Q: What does rMS-RPBEl give for NbS (Pm-3m)?
A: The mean atomic volume is 19 Å^3/atom.
Experiment gives NbS (P-6m2) a volume of 15.55 Å³/atom (diffraction).